tantalum gallium boride (Ta4GaB) in #125, (112)-oriented surface; DFT-r2SCAN; work function φ: 3.95 eV
thallium pyrophosphate in #164, (0001)-oriented surface; band alignment in G0W0 (on r2SCAN's bands); ionisation energy of the most stable surface (G₀W₀): 6.85 eV; G0W0 electron affinity of the most stable surface: 2.32 eV
zirconium iridium silicide (Zr2Ir3Si4) in #64; DFT-r2SCAN; magnetization M: 0.00 μ_B/atom
Ta-Rh compound Ta8Rh in #148, (2-1-13)-oriented surface; DFT-r2SCAN; work function φ: 4.69 eV
barium niobium oxide (Ba5Nb2O10) in #36, (001)-oriented surface; DFT-r2SCAN (remark: may be polar); surface energy σ: 1.22 J m-2
CsAuTe in Pmma; DFT-HSE06; calculated minimum vertical gap between the valence and conduction bands: 1.78 eV
magnesium nickel oxide (MgNi2O3) in #71; r2SCAN+U; G: 117 GPa; Young's modulus: 294 GPa
strontium disulfide in #140; r2SCAN+rVV10; G: 33 GPa; Young's modulus: 83 GPa
GaGePSr2 in #36; DFT-HSE06; mass density: 4.30 g/cm3; ΔE vs. competing phases: 99 meV/atom
molybdenum ruthenium boride (Mo2RuB2) in #58, (021)-oriented surface; DFT-r2SCAN; surface energy σ: 3.18 J m-2
Br4CsNbS in #5; HSE06+D3; calculated minimum vertical gap between the valence and conduction bands: 2.82 eV; calculated band gap with SOC: 2.64 eV; mass density: 4.37 g/cm3; ΔE vs. competing phases: 62 meV/atom
Cs4ZrTe4 in C2/c; DFT-r2SCAN; mass density: 3.99 g/cm3; ΔE vs. competing phases: -44 meV/atom; energy of cohesion: 3.26 eV per atom
delta-dinickel silicide, no spin; DFT-r2SCAN; cell volume per atom: 10.7 A^3/atom; vs experiment: Ni2Si (Pnma): volume = 10.92 Å³/atom (diffraction)
cesium calcium bromide (Cs2CaBr4) in #139; DFT-HSE06; calculated electronic band gap: 5.61 eV
Ti4N3 in R-3m; DFT-r2SCAN; magnetization M: 0.00 μ_B/atom
Ge2KLuO6 in #15; DFT-r2SCAN; G: 48 GPa; Young's modulus: 123 GPa
Pt5AgSi in P4/mmm, (112) surface; DFT-r2SCAN; work function φ: 5.33 eV
Ca-Ni-Ir compound Ca2NiIr3 in #166; DFT-r2SCAN (remark: the magnetic order is undecided); highest magnetic moment on any atom: 0.23 μB; volume magnetization μ_0M: 0.07 T; magnitude of the spin polarisation of the Fermi-level density of states: 4 %; energy by which FM order is favored over the best competing order: 5 meV per magnetic atom
As2CaO6 in #162; DD-r2SCANH with spin-orbit coupling; lowest direct band-to-band transition energy minus band gap in DD-r2SCANH: 0.29 eV
tin monoxide in #31, H in an interstitial position; the study of a defect in DD-RSH-CAM (with r2SCAN+rVV10's lattice and size correction); E_A − E_VBM of the defect (DD-RSH-CAM): 1.80 eV; DD-RSH-CAM depth of the defect's deepest level from the nearer band edge: 0.65 eV; interstitial H donor level below the CBM (DD-RSH-CAM): 0.65 eV; DD-RSH-CAM formation energy of H_i⁺ at the VBM referenced to H2 gas: -0.12 eV
titanium germanide (TiGe) in #62; DFT-r2SCAN; magnetization M: 0.00 μ_B/atom
cesium yttrium zinc telluride (CsYZnTe3) in #63; DFT-r2SCAN; magnetization M: 0.00 μ_B/atom
As3SbSe6 in #4; r2SCAN+rVV10; cell volume per atom: 26.9 A^3/atom
Y-Mg-Rh-In compound YMgRhIn3 in #51, (211)-oriented surface; DFT-r2SCAN (remark: on (211), next to Rh); r2SCAN E_act for CH4_ads dissociation: 0.88 eV; E_a(CH4(g) dissociative adsorption, r2SCAN): 0.657 eV; energy of the CH4 dissociation transition state with the r2SCAN functional: 0.66 eV